DFT results

| formula | symmetry | system | functional | remark | result | experiment |
|---|---|---|---|---|---|---|
| rhombohedral ordered AlP0.5As0.5 | #160 | - | PET-OMat-S (machine-learned potential) | - | ΔE_f -0.55 eV per atom | - |
| AuCu5Sn6 | P-3m1 | at 8 GPa | SevenNet-l3i5 (machine-learned potential) | - | volume per atom 18.4 Å³ per atom | - |
| hexagonal RuAg | #187 | - | r2SCAN | - | electronic density of states near the Fermi level (within about 0.2 eV) 0.664 states/eV per atom; spin polarization near the Fermi level -25.44 % | - |
| cubic RbCdF3 | #221 | -0.75% equibiaxial strain in (110) | r2SCAN | doubtful | hole effective mass (harmonic mean over directions) 1.010 m_0 | - |
| Ba2LaVO6 | C2/m | - | SevenNet-0 (machine-learned potential) | - | K_0 120 GPa | - |
| monoclinic Ca2CdCr3O9 | #11 | - | PBE+U | - | lattice parameter along the a axis 8.914 Å; length of lattice vector b 3.019 Å; cell length c 12.64 Å; lattice angle β of the conventional cell 104.6 deg | - |
| hexagonal HfN | #194 | -2% equibiaxial strain in (0001) | PBE | - | lattice parameter along the a axis 3.087 Å; cell length c 5.493 Å; density ρ 14.10 g/cm³; nearest-neighbor distance averaged over all atoms 2.250 Å; shortest Hf nearest-neighbour distance 2.250 Å; longest Hf–neighbour distance in the first coordination sphere 2.250 Å | unstrained HfN (NaCl type, Fm-3m): density 13.936 g/cm³ (powder, 302 K, X-ray diffraction) |
| hexagonal MoSn2 | #180 | - | HSE06 | doubtful: the step to a band edge, which was taken from another method's bands, may not hold here | calculated energy gap 0.69 eV | - |
| zinc-blende NbN | F-43m | - | PBE | - | density ρ 6.615 g/cm³; nearest-neighbor distance averaged over all atoms 2.058 Å; lattice parameter along the a axis 4.753 Å; shortest Nb–X distance (X any atom) 2.058 Å | NbN (cubic, Fm-3m): density 8360 kg/m³ |
| rhombohedral SnPbSeTe | #160 | - | revTPSS | - | calculated energy gap 0.18 eV | - |
| orthorhombic ordered Al0.5Ga0.5BN2 | #38 | uniaxially strained by +2% along [001], zero transverse strain | LDA | - | calculated energy gap 2.93 eV | - |
| FeSe | Cmme | -1.2% biaxial strain in the (001) plane | rev-vdW-DF2 | - | longest Se–neighbour distance in the first coordination sphere 2.329 Å; perpendicular strain ε_⊥ along the (001) normal 1.057 % | - |
| orthorhombic Zn3PSb | #25 | - | PET-MAD-S 1.6 (machine-learned potential) | - | volume per atom 21.0 Å³ per atom | - |
| Li6NBr3 | I4/m | started as I4/m | SevenNet-l3i5+D3(BJ) (machine-learned potential) | - | ΔE_f -1.22 eV per atom | - |
| cooperite (PtS) | - | under biaxial strain of +1.5% in the (001) plane, other dimensions fixed | r2SCAN | - | calculated energy gap 0.71 eV | unstrained PtS (P42/mmc): optical gap 0.8 eV (298 K) |
| LiHg | P-6m2 | - | PET-OMat-S (machine-learned potential) | - | volume per atom 20.6 Å³ per atom | LiHg (Pm-3m): volume 17.76 Å³/atom (diffraction) |
| orthorhombic ordered Ge0.125Si0.875 | #25 | pressure: 4 GPa | GFN1-xTB (tight binding) | - | calculated energy gap 0.25 eV | - |
| orthorhombic K2MgO2 | #71 | - | PBE | - | K_0 41 GPa | - |
| trigonal ordered Sc0.5Al0.5N | #156 | pressure: 8 GPa | HSE03 | - | calculated min. direct gap 4.352 eV | - |
| InGaTe2H2 | Pmm2 | - | PBE | - | volume per atom 20.7 Å³ per atom | - |
| hexagonal GaS | #194 | atoms initially in the NiAs-type arrangement | PBE+D4 | - | electronic density of states near the Fermi level (within about 0.2 eV) 0.298 states/eV per atom; average v_F 7.396 10⁵ m/s; ΔE relative to P63/mmc 227.5 meV atom⁻¹ | - |
| ZrBr2 | - | ultrathin sheet | r2SCAN | - | electron affinity (EA) 3.82 eV | - |
| monoclinic Fe2PtPdNi8 | #10 | - | PET-OMat-S (machine-learned potential) | - | min. optical phonon freq. at Γ (imag. as negative) 79.13 cm-1 | - |
| 1T-SnSe2 | #164 | - | PBEsol+D3 | doubtful: the gap is so narrow that the bands may be inverted | hole effective mass (harmonic mean over directions) 0.467 m_0 | - |